DFT results

cubic Ir3Nb (No. 221), at 7.5 GPa | DFT-r2SCAN | DOS near E_F (about ±0.2 eV): 0.343 states/eV per atom | mean magnitude of the group velocity on the Fermi surface: 6.595 10⁵ m/s | G_H: 230.0 GPa | Young's modulus (Voigt–Reuss–Hill average): 572.8 GPa | elastic stiffness coefficient c11: 603.9 GPa | elastic stiffness coefficient c12: 259.9 GPa
VNbO4 (Cmmm), +1% biaxial strain in the (001) plane | DFT-r2SCAN | distance from V to its farthest first-shell neighbor: 2.058 Å | out-of-plane strain normal to (001): -2.631 %
V2AlO4 (I41/amd) | SevenNet-l3i5 (machine-learned potential) | volume per atom: 10.6 Å³ per atom [measured: V2AlO4 (Fd-3m): volume 9.82 Å³/atom (diffraction)]
orthorhombic TaW3GeSi7 (No. 44) | DFT-PBEsol | DOS near E_F (about ±0.4 eV): 0.241 states/eV per atom
monoclinic BaNCSCl (No. 11), uniaxial strain ε = +1.5% along [010] | DFT-PBE | strain energy E_s: 0.420 meV atom⁻¹ | stress along the uniaxial loading direction (positive for tension): 0.394 GPa
trigonal Sn3Ag5Ni4 (No. 156) | DFT-PBEsol | lattice parameter along the a axis: 4.423 Å | cell parameter along the c axis: 11.05 Å | density: 10.03 g/cc | mean distance to the closest neighbouring atom: 2.619 Å
hexagonal copper(II) selenide (No. 186) | PBEsol+D3(BJ) (remark: doubtful: it includes the strain energy of another functional's geometry) | ΔE_f: 0.01 eV per atom [measured: CuSe (P63/mmc): formation enthalpy -41 kJ/mol (298 K, thermochemical tables)]
trigonal ZrWS3Se (No. 156), at 2 GPa | PW91 | DOS near E_F (about ±0.2 eV): 0.279 states/eV per atom
orthorhombic ordered W0.25Mo0.75 (No. 65), uniaxial strain ε = -1.5% along [010] | DFT-r2SCAN | volume per atom: 15.7 Å³ per atom
trigonal ordered CdSe0.5Te0.5 (No. 156), +1.6% biaxial strain in (0001), no Poisson relaxation | DFT-HSE06 | calculated band gap: 1.12 eV
trigonal Sn2ZnNi (No. 164), -3% equibiaxial strain in (0001) | DFT-PBE | out-of-plane strain normal to (0001): 2.234 %
orthorhombic Pb2MgS3 (No. 31) | PET-OMAD-S (machine-learned potential) (remark: without LO-TO splitting) | highest Γ-point phonon frequency: 351 1/cm
RbO (P63/mmc) | DFT-PBEsol | volume per atom: 20.5 Å³ per atom
orthorhombic GaInPAs (No. 25) | r2SCAN+D3(BJ) | calculated band gap: 0.49 eV
rhombohedral Sn2ZrN4 (No. 160) | rev-vdW-DF2 | calculated E_g^dir: 1.130 eV
In3GaSe4 (Cmmm) | rev-vdW-DF2 | DOS near E_F (about ±0.2 eV): 0.374 states/eV per atom
orthorhombic Si2CN4 (No. 41), +2% equibiaxial strain in (001) | HSE06@PBE | calculated E_g^dir: 5.796 eV
monoclinic WZrN2O2 (No. 8) | DFT-PBE | calculated E_g^dir: 1.409 eV
tetragonal PtCoFe6 (No. 123), uniaxial strain ε = -3.6% along [110] | DFT-PBE | lattice parameter along the a axis: 4.062 Å | cell parameter along the c axis: 5.923 Å | density: 10.02 g/cc | mean distance to the closest neighbouring atom: 2.490 Å | minimum first-shell distance around Co: 2.467 Å | distance from Co to its farthest first-shell neighbor: 2.467 Å
rhombohedral GeSc2Se2Te2 (No. 160), at 1 GPa | PBE+D3(BJ) | volume per atom: 25.7 Å³ per atom
CoFe (Cmmm), at 6 GPa | DFT-PBEsol | lattice parameter along the a axis: 2.752 Å | b-axis lattice constant: 3.941 Å | cell parameter along the c axis: 3.909 Å | density: 8.991 g/cc | mean distance to the closest neighbouring atom: 2.390 Å | minimum first-shell distance around Fe: 2.390 Å [measured: CoFe (phase not stated) at ambient pressure: density 8.3 g/cm³ (Permendur, nominal 50% Co)]
MgZn3O4 (Amm2), -2% uniaxial strain along [010] | DFT-PBE (remark: doubtful) | static k value: 8.6
tetragonal Al10Ni3Rh2 (No. 123), +4.5% equibiaxial strain in (001) | DFT-r2SCAN | DOS near E_F (about ±0.4 eV): 0.362 states/eV per atom
monoclinic Hf2CoKF11 (No. 12) | PBE+U | net magnetization: 0.20 μB per atom
trigonal ordered In0.5Al0.5N (No. 156), +1% equibiaxial strain in (10-10) | DFT-PBEsol | calculated band gap: 0.80 eV [measured: In0.5Al0.5N (alloy, wurtzite, P63mc): optical gap 2.56 eV (film, sputtered on sapphire, degenerate n-type 10^20-10^21 cm-3, Burstein-Moss shifted)]
tetragonal NbZrPb2O6 (No. 99) | DFT-PBEsol | volume per atom: 14.0 Å³ per atom
monoclinic Mo2WNb (No. 6) | DFT-PBEsol | volume per atom: 15.9 Å³ per atom
tetragonal Fe5B2Si (No. 140) | LAK | net magnetization: 1.48 μB per atom [measured: net moment 1.13 μB/atom (at 5 K, from the magnetisation in 5 T, on a polycrystal)]
monoclinic NiPt2TiSi4 (No. 6), uniaxial strain ε = +2.25% along [010] | DFT-PBE | lattice parameter along the a axis: 5.469 Å | b-axis lattice constant: 3.588 Å | cell parameter along the c axis: 6.074 Å | density: 8.486 g/cc | mean distance to the closest neighbouring atom: 2.430 Å | minimum first-shell distance around Pt: 2.426 Å
tetragonal Pt3Ni3Zr4Hf2Ge6 (No. 115) | DFT-PBEsol | electron band mass: 0.60 m_e
orthorhombic perovskite barium titanate, -1.2% equibiaxial strain in (001) | PBE0 | calculated band gap: 4.29 eV [measured: unstrained BaTiO3 (perovskite, P4mm): band gap 3.3 eV (approximate)]
ZrRuN2 (P4/mmm) | MACE-MPA-0 (machine-learned potential) | ΔE_f: -0.64 eV per atom